DFT results

monoclinic ZrTa<sub>3</sub>C<sub>4</sub> (C2/m) (-1.6% [100] uniaxial strain) was studied in PBEsol, where its V/N equals 11.3 Å³ per atom.
Within TM, tetragonal Hf<sub>8</sub>NiGe<sub>3</sub> (P422) (under +4.5% shear between [100] and [001]) is found to have a calculated E<sub>g</sub> of 0.00 eV.
orthorhombic MoAg<sub>2</sub> (Immm) was studied in HSE06, where its DOS within ~0.2 eV of E<sub>F</sub> equals 0.580 states/eV per atom and its DOS spin polarization near E<sub>F</sub> equals 21.97 %.
tetragonal UAsTe (P4/nmm) (+4.5% (001) biaxial strain) was studied in AM05+SOC, where its magnetic moment per atom equals 0.55 μB per atom. Measurements on unstrained UAsTe (I4/mmm) find a saturation moment per atom of 0.43 μB (magnetization).
Within PET-OMat-S (machine-learned potential), orthorhombic TiMo<sub>3</sub> (Immm) is found to have a formation energy from the elements of -0.12 eV/atom.
Within r2SCAN, monoclinic ZrTiAg<sub>8</sub> (C2/m) is found to have a calculated E<sub>g</sub> of 0.00 eV.
trigonal Rb<sub>2</sub>Sn<sub>2</sub>AsBi (P3m1) was studied in r2SCAN, where its G<sub>H</sub> equals 14.24 GPa, its Young's modulus (Voigt–Reuss–Hill average) equals 35.65 GPa, its elastic modulus C<sub>11</sub> equals 44.72 GPa, its elastic modulus C<sub>12</sub> equals 16.67 GPa and its elastic modulus C<sub>13</sub> equals 14.18 GPa.
monoclinic MgBe<sub>2</sub>S<sub>3</sub> (Cc) was studied in SCAN, where its calculated E<sub>g</sub> equals 3.59 eV.
hexagonal GdH<sub>3</sub> (P6<sub>3</sub>/mmc) (+1% (0001) biaxial strain) was studied in r2SCAN, where its V/N equals 10.2 Å³ per atom. As measured, unstrained GdH3 (P-3c1) has a volume of 10.13 Å³/atom (diffraction).
Within LDA, Si2CGe (Cm) (+0.75% biaxial strain in the (001) plane) is found to have a DOS within ~0.4 eV of E<sub>F</sub> of 0.102 states/eV per atom.
tetragonal W<sub>2</sub>NbAl<sub>5</sub> (I4/mmm) was studied in PET-OMAD-S (machine-learned potential), where its V/N equals 15.4 Å³ per atom.
Al7P2BiSb4 (R3m) was studied in PET-OMat-S (machine-learned potential), where its G<sub>H</sub> equals 29.05 GPa, its Young's modulus (Voigt–Reuss–Hill average) equals 73.57 GPa, its elastic modulus C<sub>11</sub> equals 94.19 GPa, its elastic modulus C<sub>12</sub> equals 33.06 GPa, its elastic modulus C<sub>13</sub> equals 27.35 GPa and its elastic modulus C<sub>33</sub> equals 108.3 GPa.
cubic CrMn<sub>2</sub>Co (Fm-3m) was studied in MEAM (force field), where its bulk elastic modulus equals 166 GPa.
Within non-SCC DFTB+LJ (tight binding), C18H12N4 (P-1) (+3% biaxial strain in the (001) plane) is found to have a calculated E<sub>g</sub> of 2.18 eV.
cubic Co<sub>3</sub>Si (Fm-3m) was studied in HSE06, where its calculated E<sub>g</sub> equals 0.00 eV. When Co3Si (phase not stated) is measured, the band gap is 0 eV (metallic, no gap).
ilmenite-type ZnTiO3 (R-3) (+3% biaxial strain in the (0001) plane) was studied in PBEsol, where its strain-induced change in total energy equals 21.94 meV/atom and its average in-plane normal stress (+ tensile, − compressive) equals 11.42 GPa.
CaLa2RhO6 (R-3) (-1.5% biaxial strain in the (0001) plane) was studied in r2SCAN, where its V/N equals 13.4 Å³ per atom.
monoclinic Sn<sub>2</sub>Si<sub>4</sub>GeC (Pm) was studied in r2SCAN, where its cell parameter a equals 6.727 angstrom, its cell length b equals 3.900 angstrom, its c lattice constant equals 6.793 angstrom, its volumetric mass density equals 4.317 g/cm3, its mean nearest-neighbour (NN) spacing equals 2.204 angstrom and its β (conventional cell) equals 110.3 deg.
Within PBEsol+DMFT, tetragonal HgCoC<sub>4</sub>N<sub>4</sub>Se<sub>4</sub> (I-4) (+0.8% (001) biaxial strain) is found to have a largest persistent d-electron local moment in the paramagnet of 2.786 μ_B and a largest instantaneous d-shell magnetic moment of 2.838 μ_B.
hexagonal Hf<sub>4</sub>CdC<sub>2</sub>As (P-6m2) was studied in SevenNet-0 (machine-learned potential), where its formation energy from the elements equals -0.83 eV/atom.
Within r2SCAN, monoclinic Mg<sub>2</sub>Zn<sub>4</sub>Se<sub>5</sub>Te (Cm) (+1% (100) biaxial strain) is found to have a V/N of 25.2 Å³ per atom.
Cu2CdSiS3Te (Cm) was studied in PBEsol, where its V/N equals 20.7 Å³ per atom.
rhombohedral HfSeBr<sub>2</sub> (R3m) was studied in PBEsol (remark: doubtful: it relaxed to a cell whose proportions differ from the given one's by over 8%), where its bulk elastic modulus equals 19 GPa.
rhombohedral SiCl<sub>3</sub> (R-3) was studied in r²SCAN+D3(BJ), where its calculated E<sub>g</sub> equals 5.51 eV.
tetragonal Ta<sub>5</sub>WCo<sub>4</sub> (P4/mmm) was studied in MACE-MPA-0 (machine-learned potential), where its min. optical phonon freq. at Γ (imag. as negative) equals 34.32 cm^-1.
Within AM05, stannite Cu<sub>2</sub>CdSnSe<sub>4</sub> (under +2.25% shear between [100] and [001]) is found to have a strain-induced change in total energy of 1.153 meV/atom and a shear stress component of 0.649 GPa.
rhombohedral Hg<sub>3</sub>S<sub>2</sub>Se (R3m) (lattice fixed to that of Cd<sub>3</sub>S<sub>2</sub>Se) was studied in r2SCAN, where its mean nearest-neighbour (NN) spacing equals 2.564 angstrom and its average Hg-site bond length (4 nearest neighbors) equals 2.583 angstrom.
cubic Cr<sub>2</sub>AgS<sub>4</sub> (Fd-3m) (FM configuration) was studied in r2SCAN, where its calculated E<sub>g</sub> equals 0.00 eV.
Within PBEsol+D3, tetragonal HgHF (P4/nmm) is found to have a calculated E<sub>g</sub> of 0.00 eV.
Within MACE-MPA-0 (machine-learned potential), tetragonal CsKOsO<sub>4</sub> (I-4) is found to have a V/N of 26.8 Å³ per atom.
rhombohedral Rb<sub>5</sub>CuAs<sub>2</sub> (R-3m) was studied in MACE-MPA-0 (machine-learned potential), where its V/N equals 35.9 Å³ per atom.
Within r2SCAN, triclinic Zn<sub>2</sub>Si<sub>2</sub>AsP<sub>2</sub>Sb (P1) is found to have a hole eff. mass (directional harmonic avg.) of 0.207 m₀.